An Ir$_{\mathrm{Pt}}$ center (12-fold site) in HgPt$_5$P in No. 123 (1 in 20) was studied in DFT (r2SCAN), where its a equals 3.930 Å, its c lattice constant equals 7.194 Å, its average distance from the dopant site to its 12 nearest neighbors equals 2.869 Å and its relative change in volume per atom equals -0.245 %.

Within DFT-PBEsol, FeB-type titanium monosilicide is found to have an a of 6.456 Å, a unit cell dimension b of 3.621 Å, a c lattice constant of 4.963 Å, a ρ of 4.348 g/cm^3, a mean NN distance of 2.467 Å and a smallest interatomic separation of 2.391 Å. In the lab, TiSi (Pnma) shows a = 6.55, b = 3.64, c = 4.99 Å (published cell of synthetic TiSi, on the paper's own axes) and a density of 4.34 g/cm³ (orthorhombic, printed as specific gravity).